{"compound": "monoclinic ZrSi5N8", "space_group": "#6", "system": "at the lattice parameters of GeSi5N8", "method": "vdW-DF-C09", "hole mass (harmonic mean over directions) [m_e]": 1.124}
{"compound": "Hf4Zr3N7", "space_group": "R-3m", "system": "+1% uniaxial strain along [0001], other dimensions held", "method": "PBEsol", "density of states within about 0.4 eV of the Fermi level [states/eV per atom]": 0.303, "energy relative to the unstrained cell [meV/atom]": 1.533, "uniaxial stress, positive in tension [GPa]": 4.444}
{"compound": "orthorhombic chromium sulfide bromide", "space_group": "#59", "system": "under 2 GPa pressure", "method": "LDA", "largest spin moment on one atom [μB]": 2.650, "observed": "CrSBr (orthorhombic FeOCl-type, Pmmn) at ambient pressure: ordered moment = 3.09 μB (for Cr, 1.8 K, neutron powder diffraction)"}
{"compound": "wurtzite AlP", "space_group": "P63mc", "method": "r²SCAN+D4", "volume [Å³/atom]": 20.3}
{"compound": "trigonal ordered Hf0.5Zr0.5S0.5Se1.5", "space_group": "#156", "method": "PBE+D3(BJ)", "bulk modulus [GPa]": 37}
{"compound": "trigonal Pb2Ga2Te5", "space_group": "#164", "method": "PET-OMat-S (machine-learned potential)", "remark": "doubtful: it includes the strain energy of another functional's geometry", "energy of formation [eV/atom]": -0.22}
{"compound": "orthorhombic ordered PtGe0.25Si0.75", "space_group": "#36", "system": "+1% biaxial strain parallel to (001)", "method": "PBEsol", "density of states within about 0.4 eV of the Fermi level [states/eV per atom]": 0.265, "energy relative to the unstrained cell [meV/atom]": 2.556, "mean in-plane stress, positive in tension [GPa]": 2.736}
{"compound": "SbBN2", "space_group": "P-3m1", "system": "+1.5% uniaxial strain along [0001]", "method": "rev-vdW-DF2", "theoretical band gap [eV]": 1.54}